Computed values

ScNaF4 (R-3m), under uniaxial strain of +1.6% in the [0001] direction by DFT-PBE => lattice constant a 3.764 Å, lattice constant c 18.77 Å, density 3.114 g/cm³, mean distance to the nearest neighbour 2.155 Å, shortest distance from F to its first shell of neighbours 2.014 Å, longest distance from F to its first shell of neighbours 2.663 Å
LaBiAl2O6 (P4/nbm) by DFT-PBEsol => energy relative to the I-42m order 4.255 meV/atom, hole mass (harmonic mean over directions) 1.013 m_e
ordered Ga0.5Al0.5P (P3m1) by DFT (r2SCAN) => volume 20.4 Å³ per atom
Y3In5N8 (Cmm2) by DFT (LDA) => mean electron effective mass 0.18 electron masses
K2Co2O3F2 (Cm) by DFT (r2SCAN) => net magnetic moment 0.00 μB per atom
B2 AlNi (Pm-3m), +4.5% biaxial strain in the (111) plane by EAM (force field) => volume 12.2 Å³ per atom [experiment: unstrained AlNi (Pm-3m): volume = 11.96 Å³/atom (diffraction)]
Fe2Co3Ni3 (Fmmm) by DFT-PBEsol => net magnetic moment 1.48 μB per atom
MgAl2N2F2 (F-43m) by DFT (r2SCAN) => mean electron effective mass 0.33 electron masses
ordered W0.5Mo0.5O3, isolated sheet, ε_biax = +0.8% in plane by DFT-PBE => calculated smallest direct gap 2.355 eV
bcc Fe (Im-3m), +4.5% biaxial strain in the (111) plane, other dimensions held by WC => density of states within about 0.2 eV of the Fermi level 0.957 states/eV per atom, mean Fermi velocity 3.907 10⁵ m/s, spin polarisation near the Fermi level 41.03 %, largest spin moment on one atom 2.244 μB [experiment: unstrained Fe (Im-3m): ordered moment = 2.2 μB (for Fe, neutron scattering)]
RuIr (Pm-3m) by TPSS => volume 14.6 Å³ per atom
sodium bismuth sulfide (R-3m) by DFT-PBEsol => formation energy -0.78 eV per atom